Simulation summary

r2SCAN run on TiTa3 [Fm-3m, No. 225] finished: atomic volume = 17.8 Å³ per atom
PBEsol run on cubic calcium fluoride finished: atomic volume = 13.2 Å³ per atom [experiment: volume 13.59 Å³/atom (diffraction)]
SevenNet-0 (machine-learned potential) run on β-gallium(III) oxide finished: atomic volume = 11.0 Å³ per atom [experiment: volume 10.44 Å³/atom (273 K, diffraction)]
LDA run on SnGeO4 [P21/c, No. 14] finished: atomic volume = 10.3 Å³ per atom
LAK run on rock-salt ScN [Fm-3m] finished: atomic volume = 11.7 Å³ per atom [experiment: volume 10.94 Å³/atom (diffraction)]
PET-OMat-S (machine-learned potential) run on zirconium nitride [P63/mmc, No. 194] finished: atomic volume = 12.6 Å³ per atom [experiment: ZrN (Fm-3m): volume 11.99 Å³/atom (diffraction)]
PBE run on InGa3N4 [Pmc21, No. 26] finished: atomic volume = 12.7 Å³ per atom
MACE-MPA-0 (machine-learned potential) run on Sc2MgO4 [Fd-3m] finished: atomic volume = 12.2 Å³ per atom
MACE-MPA-0 (machine-learned potential) run on CsCl-type cesium bromide [Pm-3m, No. 221] finished: atomic volume = 42.2 Å³ per atom
PET-OMat-S+D3(BJ) (machine-learned potential) run on BiSb3Se2Te4 [Cm, No. 8] finished: atomic volume = 30.4 Å³ per atom
PBEsol run on Sc2AsPO8 [I-4m2, No. 119] finished: atomic volume = 11.1 Å³ per atom
PBEsol run on TiNbRuAl2 [I4mm] finished: atomic volume = 15.2 Å³ per atom